{"formula": "NbBr5", "sg": "No. 2", "xc": "r2SCAN+rVV10", "remark": "without LO-TO splitting", "highest-frequency Γ mode without LO–TO splitting [cm⁻¹]": 288}
{"formula": "W2ScCuO8", "sg": "No. 2", "xc": "r²SCAN", "remark": "without LO-TO splitting", "highest-frequency Γ mode without LO–TO splitting [cm⁻¹]": 909}
{"formula": "ZnBaTe2O7", "sg": "No. 40", "xc": "r²SCAN", "remark": "without LO-TO splitting", "highest-frequency Γ mode without LO–TO splitting [cm⁻¹]": 787}
{"formula": "gibbsite (AlO3H3)", "lab value": "highest zone-centre phonon = 3620 cm⁻¹ (gibbsite, powder, infrared spectroscopy)", "xc": "r2SCAN+rVV10", "remark": "without LO-TO splitting", "highest-frequency Γ mode without LO–TO splitting [cm⁻¹]": 3743}
{"formula": "GaYBa2S5", "sg": "No. 36", "xc": "r2SCAN+rVV10", "remark": "without LO-TO splitting", "highest-frequency Γ mode without LO–TO splitting [cm⁻¹]": 392}
{"formula": "Nb2MgO6", "sg": "No. 12", "lab value": "Nb2MgO6 (Pbcn): highest zone-centre phonon = 906.8 cm⁻¹ (powder, doped, Raman)", "xc": "r²SCAN", "remark": "has imaginary modes; without LO-TO splitting", "highest-frequency Γ mode without LO–TO splitting [cm⁻¹]": 870}
{"formula": "HgCu2I4", "sg": "No. 111", "xc": "r2SCAN+rVV10", "remark": "without LO-TO splitting", "highest-frequency Γ mode without LO–TO splitting [cm⁻¹]": 143}
{"formula": "CaB2F8", "sg": "No. 12", "xc": "r2SCAN+rVV10", "remark": "has imaginary modes; without LO-TO splitting", "highest-frequency Γ mode without LO–TO splitting [cm⁻¹]": 1059}
{"formula": "Ba2CuO6H6", "sg": "No. 14", "xc": "r²SCAN", "remark": "without LO-TO splitting", "highest-frequency Γ mode without LO–TO splitting [cm⁻¹]": 3709}
{"formula": "CaNi3C4O12", "sg": "No. 155", "xc": "r2SCAN+U", "remark": "without LO-TO splitting", "highest-frequency Γ mode without LO–TO splitting [cm⁻¹]": 1507}
{"formula": "CuNb2O6", "sg": "C2", "xc": "r²SCAN", "remark": "without LO-TO splitting", "highest-frequency Γ mode without LO–TO splitting [cm⁻¹]": 864}
{"formula": "SbBO4", "sg": "No. 141", "xc": "r²SCAN", "remark": "without LO-TO splitting", "highest-frequency Γ mode without LO–TO splitting [cm⁻¹]": 975}
{"formula": "Nd5O10Te2Cl3", "sg": "No. 12", "xc": "r²SCAN", "remark": "without LO-TO splitting", "highest-frequency Γ mode without LO–TO splitting [cm⁻¹]": 843}
{"formula": "NiAu2(NH3)2(CN)4", "sg": "C2/c", "xc": "r2SCAN+rVV10", "remark": "without LO-TO splitting", "highest-frequency Γ mode without LO–TO splitting [cm⁻¹]": 3559}
{"formula": "C10H16CoO10", "sg": "No. 2", "xc": "r2SCAN+U+rVV10", "remark": "without LO-TO splitting", "highest-frequency Γ mode without LO–TO splitting [cm⁻¹]": 3573}
{"formula": "AgC2O2", "sg": "P21/c", "xc": "r2SCAN+rVV10", "remark": "without LO-TO splitting", "highest-frequency Γ mode without LO–TO splitting [cm⁻¹]": 1810}